{"formula": "elpasolite BiAgCs2Cl6", "measured": "volume = 31.43 Å³/atom (293 K, diffraction)", "xc": "r²SCAN+rVV10", "mean atomic volume [Å³ per atom]": 31}
{"formula": "Mn2WBr7", "sg": "C2/m", "xc": "r²SCAN+U+rVV10", "mean atomic volume [Å³ per atom]": 29}
{"formula": "tetragonal copper mercury bromide (Cu2HgBr4)", "sg": "I-42m, #121", "xc": "r²SCAN+rVV10", "mean atomic volume [Å³ per atom]": 26}
{"formula": "tetragonal CuBiOTe", "sg": "P4/nmm, #129", "xc": "r²SCAN+D4", "mean atomic volume [Å³ per atom]": 19}
{"formula": "Cs2CaAuBi", "sg": "P4/nmm", "xc": "GGA-PBE", "mean atomic volume [Å³ per atom]": 50}
{"formula": "monoclinic TiHF4", "sg": "C2/m, #12", "xc": "r²SCAN", "mean atomic volume [Å³ per atom]": 13}
{"formula": "K9Pb", "sg": "P4/nmm", "xc": "r²SCAN", "mean atomic volume [Å³ per atom]": 70}
{"formula": "tetragonal lithium zinc silicide (Li2ZnSi4)", "sg": "I-4, #82", "xc": "r²SCAN", "mean atomic volume [Å³ per atom]": 16}
{"formula": "orthorhombic lithium manganese ruthenium arsenide (LiMnRuAs)", "sg": "Cmme, #67", "xc": "r²SCAN", "mean atomic volume [Å³ per atom]": 14}
{"formula": "cubic sodium strontium phosphide (NaSrP)", "sg": "F-43m, #216", "xc": "r²SCAN+rVV10", "mean atomic volume [Å³ per atom]": 29}
{"formula": "hexagonal Y3PdAg2Al3 intermetallic", "sg": "P-62m, #189", "xc": "r²SCAN", "mean atomic volume [Å³ per atom]": 21}
{"formula": "monoclinic bismuth chromium oxide (BiCrO3)", "sg": "C2/c, #15", "measured": "volume = 11.77 Å³/atom (50 K, diffraction)", "xc": "r²SCAN", "mean atomic volume [Å³ per atom]": 12}
{"formula": "cubic MnTlCl3", "xc": "HSE06+D3", "mean atomic volume [Å³ per atom]": 26}
{"formula": "Ni2ZnGa", "sg": "Fm-3m", "xc": "r²SCAN", "mean atomic volume [Å³ per atom]": 12}
{"formula": "cubic LuNi2Bi intermetallic", "sg": "F-43m, #216", "xc": "r²SCAN", "mean atomic volume [Å³ per atom]": 18}
{"formula": "tetragonal LiBS2O8", "sg": "P-4, #81", "xc": "r²SCAN", "mean atomic volume [Å³ per atom]": 12}